DFT results

At the PBEsol level, Mg2HgZn3O6 (P3m1, no. 156) shows a C44 of 26.23 GPa, a Voigt-Reuss-Hill Poisson ratio ν_VRH of 0.376, a polycrystalline longitudinal elastic wave velocity v_l of 5.329 km/s, a polycrystalline shear wave velocity of 2.373 km/s and a Debye temperature (elastic) of 343.0 K.
At the PBEsol level, CaPtGe (P6_3/mmc, no. 194) shows a minimum optical phonon frequency ω_min at the Γ point (imaginary modes negative) of 57.48 cm-1.
At the rVV10 level, CaMgAsCl (R-3m) (at 3 GPa) shows a calculated minimum direct band gap of 2.456 eV.
At the r2SCAN level, Al4BSb5 (R3m) shows a volume per atom of 27.3 A^3/atom.
At the r2SCAN level, InAgSSe (R-3m) (on the lattice of YAgSSe) shows a calculated band-gap energy of 0.00 eV.
At the r2SCAN level, copper aluminium disulphide (P6_3/mmc, no. 194) (-1.2% uniaxial strain parallel to [11-20]) shows a strain-induced change in total energy of 0.943 meV atom⁻¹ and a stress along the uniaxial loading direction (positive for tension) of -1.375 GPa.
According to HSE06, HfZr2Cu (P4/mmm, no. 123) has a density of electronic states g(E) within roughly 0.4 eV on either side of the Fermi level of 0.687 states/eV per atom.
Experiment gives unstrained MgGa2Se4 (R-3m) a band gap of 2.2 eV (290 K, optical absorption). According to r²SCAN+rVV10, magnesium gallium selenide (R-3m, no. 166) (at the lattice parameters of MgAl2Se4) has a calculated minimum direct band gap of 0.805 eV.
At the HISS level, WCuAl (Imma, no. 74) (at the lattice parameters of TaCuAl) shows a density of electronic states g(E) within roughly 0.2 eV on either side of the Fermi level of 0.209 states/eV per atom.
According to PBEsol, Al4NPAs2 (P-4m2, no. 115) (remark: doubtful) has a static dielectric constant ε_0 of 13.5.
According to r2SCAN, Al6NP5 (Pmm2, no. 25) has a minimum optical phonon frequency ω_min at the Γ point (imaginary modes negative) of 102.2 cm-1, an orientation-averaged phonon thermal conductivity at 300 K of 23.08 W m-1 K-1 and a Tr(κ_L)/3 at 300 K with zero isotopic mass variance of 23.08 W m-1 K-1.
According to PBEsol, ScZrN (P-6m2, no. 187) (remark: without LO-TO splitting) has an ω_max(Γ) of 554 cm-1.